First-principles data

- Ga2ZnCu (space group Cmcm, #63): DFT-LDA computed band gap 0.0 eV
- PbCo2La2 (space group R-3m, #166): HSE06 hybrid DFT density of states within about 0.2 eV of the Fermi level 0.625 states/eV per atom
- Na2BeGeAs2 (space group P3m1): r2SCAN meta-GGA median energy of the optical transitions 3.786 eV
- AlCo2W (space group Fm-3m, #225): RPA@PBEsol (remark: doubtful: it includes the strain energy of another functional's geometry) formation energy -0.1 eV per atom
- Li6UO6 (space group R-3m), +2% uniaxial strain along [1-100]: r2SCAN meta-GGA lattice constant a 8.476 Å, lattice constant c 7.332 Å, density 4.163 g/cm³, mean distance to the nearest neighbour 1.953 Å, shortest distance from U to its first shell of neighbours 2.092 Å, longest distance from U to its first shell of neighbours 2.102 Å; vs measured: unstrained Li6UO6 (R-3m): a = 8.338, c = 7.352 Å (diffraction)
- La4InGaN2 (space group P-6m2): DFT (PBEsol) density of states within about 0.2 eV of the Fermi level 1.097 states/eV per atom, shear modulus (Hill average) 14.48 GPa, Young's modulus (Hill average) 40.29 GPa, elastic constant C11 78.74 GPa, elastic constant C12 52.74 GPa, elastic constant C13 48.82 GPa
- Sn2PTeSe3 (space group C2): r2SCAN meta-GGA mean distance from the P site to its 6 nearest neighbours 2.818 Å
- monoclinic Cu2GeS3 (space group Cc, #9), -2% biaxial strain in the (100) plane: HSE06 hybrid DFT computed smallest direct gap 1.575 eV; vs measured: unstrained Cu2GeS3 (Cc): band gap 1.65 eV (powder, 295 K, quantum-efficiency edge)
- Co3Cu (space group P-6m2), -1.6% biaxial strain in the (0001) plane: MEAM (force field) volume 11 Å³ per atom
- chalcopyrite CuBS2, +3.38% shear strain between [110] and [001]: Hartree-Fock computed smallest direct gap 9.351 eV; vs measured: CuBS2 (I-42d): optical gap 3.61 eV (at an unstated temperature, by diffuse reflectance, on a powder)
- C7H5ClO2 (space group P21, #4): PET-MAD-S 1.6+D3(BJ) (machine-learned potential) volume 10 Å³ per atom; vs measured: volume 11.10 Å³/atom (298 K, diffraction)
- HgFeLa2O6 (space group R3, #146), R3 order with 43% unlike pairs: r2SCAN meta-GGA (remark: doubtful: the cells may be in different spin or electronic states, so their differences needn't come from the stated change) magnetic moment 0.2 μB per atom